Computed values

tetragonal PbTiO3, ε_biax = +2% in the (001) plane, all other strains zero by DFT (r2SCAN) (remark: without LO-TO splitting) → maximum zone-center phonon frequency (no LO-TO splitting) 755 cm^-1; vs experiment: unstrained PbTiO3 (tetragonal, P4mm): highest zone-centre phonon 794 cm⁻¹ (single crystal, A1(LO3) mode, Raman)
zinc-blende SiGe (space group F-43m), +1.5% biaxial strain in the (001) plane, other dimensions held by PET-MAD-S 1.6 (machine-learned potential) (remark: without LO-TO splitting) → maximum zone-center phonon frequency (no LO-TO splitting) 399 cm^-1; vs experiment: Si0.5Ge0.5 (diamond-type random alloy, Fd-3m): highest zone-centre phonon 490 cm⁻¹ (film, 300 K, Raman scattering)
RbAu5 (space group P6/mmm) by DFT-PBEsol → crystal density 13.92 g/cm³, average nearest-neighbor distance ⟨dNN⟩ 2.864 angstrom, lattice constant a 5.770 angstrom, mean distance d_avg of the 18 nearest atoms from the Rb site 3.535 angstrom; vs experiment: a = 5.762, c = 4.442 Å (diffraction)
β-quartz GeO2 by HSE06@PBE → computed energy band gap 4.83 eV; vs experiment: GeO2 (rutile, P42/mnm): band gap 4.6 eV